Simulation summary

| crystal | space group | case | method | remark | calculated bandgap [eV] | experiment |
|---|---|---|---|---|---|---|
| Mg4SnGeSi2N8 | P1 | +2% uniaxial strain along [001], other dimensions held | HSE06+D3(BJ) | - | 3.89 | - |
| double perovskite AgCs2SbCl6 | Fm-3m | ε_[001] = -3%, uniaxial | DFT-PBE | - | 1.20 | - |
| trigonal Cu3CsS2 | P-3m1 | ε_[1-100] = -4.5%, uniaxial | r2SCAN+D3(BJ) | - | 1.77 | - |
| tetragonal Ta2YCs2O8 | P4/mmm | - | DFT-PBEsol | - | 0.00 | - |
| monoclinic LiAsBr4 | C2/m | - | DFT-PBEsol | - | 1.88 | - |
| galena (PbS) | Fm-3m | - | DFT-PBEsol | - | 0.20 | band gap 0.4 eV (galena) |
| orthorhombic SnSiO4 | Cmmm | (001) in-plane biaxial strain of -2% | r2SCANh | - | 4.18 | - |
| InGa3AlSbAs4 | Cm | - | DFT (LDA) | doubtful: the result may owe much to the strain of another method's geometry | 0.00 | - |
| monoclinic AlGa2As3 | Cc | - | HSE06@PBE | - | 1.35 | - |
| cubic SnHfO4 | F-43m | - | DFT-PBE | - | 3.67 | - |
| CaSrHf2O6 | Pmm2 | - | HSE03 | - | 5.06 | - |
| tetragonal HgCdTe2 | P4/mmm | +1.5% strain along [001], no Poisson relaxation | DFT-PBE | - | 0.00 | - |
| orthorhombic SiSn | Fmmm | (010) in-plane biaxial strain of -2.4% | DFT-HSE06 | - | 0.00 | - |
| rhombohedral TcAuAgCl6 | R3 | - | optB88-vdW | - | 0.00 | - |
| tetragonal BiMgK | P4/nmm | - | AM05 | - | 0.46 | band gap 0.02 eV (single crystal, 5.2 K, scanning tunnelling spectroscopy) |
| ilmenite BiAgO3 | - | (0001) in-plane biaxial strain of -0.8% | DFT-PBE | - | 0.00 | unstrained BiAgO3 (R-3): optical gap 0.8 eV (diffuse reflectance) |
| hexagonal Na3Sb | P6_3/mmc | same cell size and shape as Na3Bi | DFT-HSE06 | - | 0.82 | unstrained Na3Sb (α, P63/mmc): band gap 1.1 eV |
| 3C-SiC | - | - | DFT-HSE06 | - | 2.25 | band gap 2.36 eV (3C, approximate) |
| sulvanite-type TaCu3S4 | - | - | DFT-HSE06 | - | 3.04 | band gap 2.83 eV (powder, optical spectroscopy) |
| orthorhombic Zn2CdPtSc2 | Amm2 | - | DFT-PBEsol | - | 0.00 | - |
| monoclinic Al3Ga2Sc3N8 | Cm | - | SCAN | - | 1.92 | - |
| InPS4 | I-4 | +2% biaxial strain in the (001) plane, other dimensions held | DFT (LDA) | - | 2.19 | unstrained InPS4 (I-4): band gap 3.44 eV |
| tetragonal GeSi6C7 | I-4m2 | - | DFT-PBE | - | 1.36 | - |
| B1 CsBr | - | (001) in-plane biaxial strain of -1.5% | DFT-PBEsol | - | 4.21 | unstrained CsBr (CsCl type, Pm-3m): band gap 7.3 eV (mostly low-temperature values) |
| cubic LiInRbKCl6 | F-43m | - | r2SCANh | - | 4.38 | - |
| WSe2 | - | two-dimensional crystal, same cell size and shape as WS2 | HSE06@PBE | - | 1.92 | - |
| Zn2Sn2S3Se | Pm | - | DFT (LDA) | - | 0.00 | - |
| tetragonal SnPb4S5 | I4/mmm | - | DFT-HSE06 | - | 0.37 | Pb0.8Sn0.2S (alloy, Pnma): band gap 1.22 eV (295 K, diffuse reflectance) |
| trigonal NaCsSeO4 | P-3m1 | - | HSE06@PBE | - | 5.42 | - |
| rhombohedral Sb2Te3 | R-3m | (0001) biaxial strain, ε_∥ = -4.5%, ε_⊥ = 0 | DFT-HSE06 | - | 0.00 | unstrained Sb2Te3 (R-3m): band gap 0.3 eV (300 K) |
| trigonal Mg4SeTe3 | P3m1 | (0001) in-plane biaxial strain of -0.5% | HSE06@PBE | - | 2.69 | - |
| Al2PAs | Pmn21 | +1.6% biaxial strain in the (001) plane, other dimensions held | DFT-HSE06 | - | 2.33 | - |